compound & symmetry & system & theory & remark & result & measured \\
\hline
tetragonal W$_{7}$Mo & No. 115 & -3% uniaxial deformation along [110] & r2SCAN & - & length of lattice vector a 5.033 Å; c-axis length 5.060 Å; density 17.93 g/cm^3; mean NN distance 2.579 Å; shortest W–neighbor distance in the first coordination shell 2.516 Å; distance from W to its farthest first-shell neighbor 3.133 Å & - \\
thortveitite-type Mn$_{2}$P$_{2}$O$_{7}$ & - & +1% biaxial strain parallel to (100), zero out-of-plane strain & AM05 & - & maximum atom-resolved spin moment 4.604 μB; E$_{strain}$ 1.939 meV atom⁻¹; average in-plane stress (tensile positive) 2.650 GPa & - \\
monoclinic AgCu$_{2}$Sn & No. 6 & - & r2SCAN & - & average volume per atom 16 Å^3/atom & - \\
cubic Ag$_{2}$O & No. 224 & - & SevenNet-l3i5 (machine-learned potential) & - & average volume per atom 19 Å^3/atom & volume 17.98 Å³/atom (diffraction) \\
cubic Ti & No. 225 & - & revTPSS & - & average volume per atom 17 Å^3/atom & Ti (P63/mmc): volume 17.66 Å³/atom (diffraction) \\
PdRb$_{2}$I$_{6}$ & No. 225 & +3% uniaxial strain along [111], other dimensions held & PBEsol & - & mean NN distance 2.955 Å; shortest Rb–neighbor distance in the first coordination shell 3.906 Å; distance from Rb to its farthest first-shell neighbor 3.996 Å & - \\
rock salt InN & No. 225 & cell parameters taken from ScN & r2SCAN & - & computed band gap 1.2 eV & unstrained InN (P63mc): band gap 0.7 eV (photoluminescence) \\
tetragonal ScGaN$_{2}$ & No. 115 & +3% uniaxial deformation along [100] & revPBE & - & computed band gap 1.7 eV & - \\
TiMoSe2 & P-3m1 & - & PET-OMat-S (machine-learned potential) & - & average volume per atom 17 Å^3/atom & - \\
cubic TiC & - & +3% biaxial strain parallel to (111), zero out-of-plane strain & MEAM (force field) & - & lowest zone-center optical phonon frequency (negative if imaginary) 686.5 cm⁻¹ & - \\
tetragonal CoFeSe$_{2}$ & No. 115 & - & LDA & doubtful & D(E) averaged from about 0.2 eV below to about 0.2 eV above E$_{F}$ 0.489 states/eV per atom & - \\
tetragonal ZrSnS$_{4}$ & No. 115 & - & PBE & - & formation energy per atom -0.8 eV per atom & - \\
orthorhombic CsGeI$_{3}$ & No. 62 & - & PBEsol & doubtful & total energy with respect to the P4/mbm structure -1.33 meV atom⁻¹ & - \\
monoclinic WTiV$_{2}$O$_{8}$ & No. 12 & +1.5% uniaxial deformation along [100] & PET-OMat-S (machine-learned potential) & - & E$_{strain}$ 0.978 meV atom⁻¹; σ$_{uniaxial}$ (tensile > 0) 1.981 GPa & - \\
PbHgS2 & R3m & - & revPBE & - & computed band gap 0.9 eV & - \\
Re2RuPtSi2 & Pmn21 & +1.6% biaxial strain in the (010) plane & vdW-DF-C09 & - & D(E) averaged from about 0.4 eV below to about 0.4 eV above E$_{F}$ 0.600 states/eV per atom & - \\
trigonal CuIn & No. 156 & - & PBE & - & D(E) averaged from about 0.2 eV below to about 0.2 eV above E$_{F}$ 0.387 states/eV per atom; mean carrier speed at the Fermi energy 8.776 10⁵ m/s & - \\
rhombohedral Pb$_{2}$CGe & No. 160 & - & PBEsol & - & D(E) averaged from about 0.2 eV below to about 0.2 eV above E$_{F}$ 0.250 states/eV per atom; mean carrier speed at the Fermi energy 5.718 10⁵ m/s & - \\
BSb & P63/mmc & - & rev-vdW-DF2 & doubtful & c-axis length 7.712 Å & - \\
hexagonal SiC & No. 194 & - & LDA (VWN) & - & D(E) averaged from about 0.2 eV below to about 0.2 eV above E$_{F}$ 0.120 states/eV per atom & - \\
ReO3-type WO$_{3}$ & - & -3% [110] uniaxial strain, lateral dimensions fixed & PBE & - & mean NN distance 1.892 Å; shortest O–neighbor distance in the first coordination shell 1.885 Å; distance from O to its farthest first-shell neighbor 1.914 Å & - \\
hexagonal NbTa$_{2}$CN$_{2}$ & No. 187 & - & PET-OMAD-S (machine-learned potential) & - & stiffness matrix element C44 163.2 GPa; Voigt-Reuss-Hill Poisson ratio ν$_{VRH}$ 0.253; longitudinal sound velocity v$_{l}$ (polycrystalline) 6.464 km/s; transverse wave speed c$_{T}$ in a polycrystalline solid 3.716 km/s; Debye temperature derived from elastic moduli 554.9 K & - \\
monoclinic Li$_{2}$CoF$_{5}$ & No. 15 & - & PBE+U & - & average volume per atom 11 Å^3/atom & - \\
monoclinic CuAl$_{2}$B$_{6}$ & No. 12 & -3.6% equibiaxial strain in (001) & PET-OMat-S (machine-learned potential) & - & average volume per atom 8 Å^3/atom & - \\